DFT results

With the study of adsorption in HSE06 (starting from r2SCAN's structures), we obtain for a corundum-type Cr₂O₃(011̄2) slab an E_ads(H) from HSE06 of -0.12 eV.
With r2SCAN meta-GGA, we obtain for an orthorhombic Pd₈Au₇In₃(331) slab in No. 65 (remark: on (331), next to Pd) a H₂ dissociation barrier relative to the adsorbed molecule at the r2SCAN level of 0.24 eV.
With r2SCAN meta-GGA, we obtain for Al6AsP5 in Cm a high-frequency dielectric constant ε_∞ (r2SCAN) of 7.47.
With r2SCAN+U, at the ground state's structure, we obtain for SrLuMgGa2S6F in P312 an estimated energy separation from the Ce³⁺ 5d state to the conduction band minimum of 0.36 eV.
Calculations on monoclinic K₂VSbSe₂S₃ in No. 4 with r2SCAN+rVV10 yield a volume of 28.8 Å^3/atom.
With r2SCAN meta-GGA, we obtain for H in an interstitial position in orthorhombic LaPdSn in No. 62 a H–host binding energy for a single guest atom of 0.29 eV, an effective volume of one added hydrogen atom of 2.1 Å³ and a ΔM_tot of the cell on adding one H atom of 0.00 μB.
Calculations on MgZnBe2Te4 in C2221 with r2SCAN+rVV10 yield a theoretical energy gap of 2.26 eV.
Calculations on monoclinic YSnF₇ in No. 4 with r2SCAN+rVV10 yield an energy of the next band above the CBM at the same k-point, relative to the CBM of 1.02 eV, a closest approach in energy of the top valence band to the next lower band around the VBM of 0.05 eV, an effective hole mass m_h* along the direction of smallest mass of 3.70 m0, an energy separation between the VBM and the opposite-spin valence band edge of 0.00 eV and a splitting between the top two valence bands at the VBM of 0.14 eV.
Calculations on Y3Ru4Al12 in P63/mmc with r2SCAN meta-GGA (remark: the magnetic order is undecided) yield a maximum magnetic moment on an individual atom of 0.06 μB, a saturation magnetisation μ_0M_s of 0.03 T and a magnitude of the spin polarisation P at the Fermi energy of 4 %.
With r2SCAN meta-GGA, we obtain for florenskyite (TiFeP) a bulk modulus B_0 of 168 GPa.
Calculations on a neutral missing Al atom in hexagonal Zr₂AlN in No. 194 with r2SCAN meta-GGA yield a ΔM_tot per vacancy of 1.37 μB.
Calculations on an orthorhombic BaAcSiO₃N(101) slab in No. 62 with r2SCAN meta-GGA yield a r2SCAN energy change on adsorption of H₂ without dissociation of -0.11 eV.
Calculations on cubic Nb₃WC₄ in No. 221 with r2SCAN+rVV10 yield a bulk modulus B_0 of 335 GPa.
With r2SCAN meta-GGA, we obtain for a hexagonal Ta₄PtZn₂(101̄1) slab in No. 180 an E_surf of 2.48 J m-2.
With GGA-PBEsol, we obtain for rhombohedral Li₃YPt₂In₂ in No. 160 a bulk modulus B_0 of 81 GPa.
Calculations on La8Ga15AsO36 in Cm with HSE06 hybrid DFT yield a magnetic moment of 0.00 μ_B/atom.
With optB86b-vdW, we obtain for rhombohedral Zn₂P₂S₆ in No. 148 a volume of 19.7 Å^3/atom.
With r2SCAN meta-GGA, we obtain for rhombohedral Sc₂Co₃Ga in No. 166 (remark: the magnetic order is undecided) a magnetic moment of 0.62 μ_B/atom.
Calculations on monoclinic GaAl₃O₆ in No. 7 with HSE06 hybrid DFT yield a theoretical minimum vertical gap between the valence and conduction bands of 6.92 eV, a theoretical E_g^SOC of 6.87 eV, a density of 4.68 g/cc and a formation energy with respect to competing phases of 16 meV atom⁻¹. Experimentally, GaAl3O6 (alloy, R-3c) has a band gap of 7.88 eV (film, XPS energy-loss onset).
With r2SCAN+rVV10, we obtain for rhombohedral Ga₂O₃ in No. 166 (non-spin-polarized) a density of 5.82 g/cc and a cohesive energy of 4.90 eV per atom. When Ga2O3 (corundum, R-3c) is measured, the density is 6.44 g/cm³ (calculated from unit cell). When Ga2O3 (β, monoclinic, C2/m) is measured, the cohesive energy is 4.9031 eV per atom (0 K).
Calculations on the (11-2) surface of Fe3Ga2 in C2/m with RPBE (remark: on (11−2), O next to Ga, H to Fe) yield a RPBE dissociative adsorption energy of H₂O (adjacent fragments) of 0.41 eV.
Calculations on monoclinic Ag₁₁V₁₂IF₇₂ in No. 10 with r2SCAN meta-GGA yield a density of 3.86 g/cc, a formation energy with respect to competing phases of 21 meV atom⁻¹ and a cohesive energy of 4.11 eV per atom.
Calculations on the (103) surface of La2ZnSiN4 in I-4 with r2SCAN meta-GGA yield an E_surf of 1.05 J m-2.
Calculations on cubic Ba₆RuSn₂ in No. 225 with HSE06 hybrid DFT yield a theoretical energy gap of 0.00 eV.
With r2SCAN meta-GGA, we obtain for GdCu8Cd3GaGe3Te4Se12 in Pm a density of 5.84 g/cc, a formation energy with respect to competing phases of 53 meV atom⁻¹ and a cohesive energy of 3.36 eV per atom.
Calculations on a tetragonal Pd₂GaSn₃(102) slab in No. 122 with r2SCAN meta-GGA yield an E_vac − E_F of 4.44 eV.
With HSE06 hybrid DFT, we obtain for orthorhombic Rb₆Al₃H₄F₁₁ in No. 25 a theoretical energy gap of 6.89 eV.
With r2SCAN meta-GGA, we obtain for Ti4VC2N3 in C2/m a magnetic moment of 0.00 μ_B/atom.
With r2SCAN meta-GGA, we obtain for trigonal TcRu₃O in No. 164 an enthalpy of formation of -0.48 eV per atom.
Calculations on the (001) surface of Cs2BeI4 in C2/m with band alignment in G0W0 (on r2SCAN's bands) (remark: about 0.8 eV less on a face of like energy) yield an ionisation energy of the most stable surface (G₀W₀) of 7.19 eV and a G0W0 electron affinity of the most stable surface of 1.34 eV.
With r2SCAN+rVV10, we obtain for an alpha′-P₄Se₃(102) slab an ionization energy of 5.83 eV.
With r2SCAN+rVV10, we obtain for monoclinic In₂P₂O₇ in No. 14 a theoretical energy gap of 4.03 eV.